Ge3WN6 (P-1, no. 2), no spin; r2SCAN; volume 10.9 Å³ per atom
Ta7Si (Cmcm, no. 63); r2SCAN; volume 17.6 Å³ per atom
La2AlSe5 (P1); r2SCAN+rVV10; volume 26.6 Å³ per atom
Ni3TiTe5 (P63mc); r2SCAN+rVV10; volume 20.5 Å³ per atom
AgAlTi2O6 (C2/m); r2SCAN; volume 10.9 Å³ per atom
RuSb (Pnma); r2SCAN; volume 18.5 Å³ per atom [expt.: volume 18.15 Å³/atom (diffraction)]
Pd3BaSi5 (Pmmn, no. 59); r2SCAN; volume 17.9 Å³ per atom
VCuRb2O4 (Pnma, no. 62); r2SCAN; volume 18.4 Å³ per atom
Cr2LaNaO4 (P4/mmm, no. 123); r2SCAN+U; volume 12.8 Å³ per atom
Mn3TcTh2 (R-3m, no. 166); r2SCAN; volume 19.5 Å³ per atom
Pd2CoTe2 (Ibam, no. 72); r2SCAN; volume 18.4 Å³ per atom
VZrTe4 (P2/m, no. 10); r2SCAN+rVV10; volume 28.2 Å³ per atom
CuGe2Sb2 (Pm, no. 6); r2SCAN+rVV10; volume 23.6 Å³ per atom
MnBaSbSe4 (Pnma, no. 62); r2SCAN; volume 29.0 Å³ per atom
4H-NbSe2 (P-6m2, no. 187); r2SCAN+rVV10; volume 22.4 Å³ per atom [expt.: volume 21.56 Å³/atom (diffraction)]
Mn4N3 (Cmmm, no. 65); r2SCAN; volume 10.1 Å³ per atom